Calculated properties

GGA-PBEsol predicts that Pt4Bi7Sb (R3) has a lattice constant a of 9.393 Å and a lattice constant c of 11.76 Å. PBE+D3(BJ) predicts that indium(II) sulfide (InS) (P6̄m2, No. 187) has a lattice constant a of 3.870 Å, a lattice constant c of 16.00 Å, a density of 4.699 g/cm³, a mean distance to the nearest neighbour of 2.528 Å and a mean spacing of the layers of 8.002 Å. Experiment gives InS (Pnnm) a density of 5.18 g/cm³. LDA gives a boron-on-germanium substitution in GeSiO₄ (P4̄2₁m, No. 113) (substitution level 1/4) a lattice constant a of 4.291 Å, a lattice constant c of 5.460 Å, a mean distance from the doped site to its 6 nearest neighbours of 1.936 Å and a change in volume per atom of -0.700 %. rev-vdW-DF2 gives CrOBr (Pmmn) a lattice constant a of 3.286 Å, a lattice constant b of 3.852 Å and a lattice constant c of 8.237 Å. Experimentally, it has a = 3.232, b = 3.863, c = 8.36 Å (diffraction, on the paper's own axes). GGA-PBE predicts that SnSiO4 (Cmmm) has a lattice constant a of 6.328 Å, a lattice constant b of 6.506 Å, a lattice constant c of 2.979 Å, a density of 5.708 g/cm³, a mean distance to the nearest neighbour of 1.854 Å and a shortest distance between two atoms of 1.775 Å. PBE+D3(BJ) predicts that As substituting for Se (next to 3 Nb) in NbWSe2Te2 (P3m1) (1 in 8) has a lattice constant a of 3.446 Å, a lattice constant c of 13.22 Å, a mean distance from the doped site to its 3 nearest neighbours of 2.546 Å and a change in volume per atom of -0.161 %. GGA-PBEsol predicts that Al₂PAs (R3m, No. 160) has a lattice constant a of 3.944 Å and a lattice constant c of 19.33 Å. GGA-PBE predicts that a nitrogen-on-arsenic substitution (next to 3 Ga and 1 In) in GaInAs₂ (P3m1, No. 156) (substitution level 1/18) has a lattice constant a of 4.163 Å, a lattice constant c of 6.886 Å, a mean distance from the doped site to its 4 nearest neighbours of 2.169 Å and a change in volume per atom of -3.308 %. GGA-PBE predicts that an iron-on-tin substitution in pyrite-type tin(IV) oxide (substitution level 1/8) has a lattice constant a of 5.114 Å, a mean distance from the doped site to its 6 nearest neighbours of 1.960 Å and a change in volume per atom of -3.208 %. r²SCAN predicts that an oxygen-on-nitrogen substitution (site 1 of 3) in NbTi₄C₂N₃ (R3m, No. 160) (8.33% O substitution) has a lattice constant a of 3.054 Å, a lattice constant c of 37.33 Å, a mean distance from the doped site to its 6 nearest neighbours of 2.227 Å and a change in volume per atom of 0.232 %. PBE+D3(BJ) gives NbTaPdS₆ (Cm, No. 8) a lattice constant a of 11.56 Å, a lattice constant b of 3.240 Å and a lattice constant c of 9.820 Å. GGA-PBEsol gives Al₃Cu₂Ir (Cmmm, No. 65) a lattice constant a of 4.205 Å, a lattice constant b of 12.55 Å, a lattice constant c of 2.971 Å, a density of 8.476 g/cm³, a mean distance to the nearest neighbour of 2.554 Å and a shortest distance between two atoms of 2.549 Å. GGA-PBEsol gives Sb substituting for Mg in MgZnSiO4 (Imma) (1 in 4) a lattice constant a of 5.603 Å, a lattice constant b of 6.028 Å, a lattice constant c of 8.549 Å, a mean distance from the doped site to its 4 nearest neighbours of 2.176 Å and a change in volume per atom of 4.568 %. GGA-PBEsol predicts that TiSi (Cmmm) has a lattice constant a of 3.607 Å, a lattice constant b of 4.129 Å and a lattice constant c of 3.790 Å. GGA-PBEsol predicts that HgCdPI (Pmm2, No. 25) has a lattice constant a of 4.424 Å, a lattice constant b of 4.467 Å and a lattice constant c of 6.364 Å. r²SCAN predicts that Mg₂SSe (Cm, No. 8) has a lattice constant a of 15.05 Å, a lattice constant b of 4.119 Å and a lattice constant c of 9.729 Å. GGA-PBEsol predicts that RuNi₃Si₈ (Pm3̄m, No. 221) has a lattice constant a of 5.444 Å. rev-vdW-DF2 predicts that Cu substituting for Ge in GeSb2S2Te2 (R3m) (1 in 4) has a lattice constant a of 4.080 Å, a lattice constant c of 39.06 Å, a mean distance from the doped site to its 6 nearest neighbours of 3.003 Å and a change in volume per atom of -0.443 %. LDA gives an isolated sheet of SiSSe a lattice constant a of 3.346 Å and a height between the outermost atoms of 2.740 Å. GGA-PBEsol predicts that a manganese-on-molybdenum substitution (site 2 of 2) in MoWN₂ (P3m1, No. 156) (substitution level 1/8) has a lattice constant a of 2.831 Å, a lattice constant c of 11.39 Å, a mean distance from the doped site to its 6 nearest neighbours of 2.205 Å and a change in volume per atom of -0.514 %. GGA-PBEsol predicts that Ga₂In₄P₃Sb₃ (Cm, No. 8) has a lattice constant a of 14.08 Å, a lattice constant b of 4.280 Å, a lattice constant c of 12.16 Å, a density of 5.280 g/cm³, a mean distance to the nearest neighbour of 2.531 Å and a β of the conventional cell of 114.9 °. PBE+D3(BJ) predicts that As substituting for Se (site 1 of 2) in epsilon-InSe (P-6m2) (25% As) has a lattice constant a of 4.056 Å, a lattice constant c of 16.21 Å, a mean distance from the doped site to its 3 nearest neighbours of 2.630 Å and a change in volume per atom of -1.576 %. r²SCAN gives a sulfur-on-phosphorus substitution (site 3 of 6) in Nb₄CP₃ (P3m1, No. 156) (5.56% S substitution) a lattice constant a of 3.324 Å, a lattice constant c of 25.01 Å, a mean distance from the doped site to its 6 nearest neighbours of 2.652 Å and a change in volume per atom of 0.301 %. PBE+D3(BJ) predicts that an iodine-on-selenium substitution in tetradymite-type Sb₂SeTe₂ (14.3% I substitution) has a lattice constant a of 4.226 Å, a lattice constant c of 29.53 Å, a mean distance from the doped site to its 6 nearest neighbours of 3.228 Å and a change in volume per atom of 2.611 %.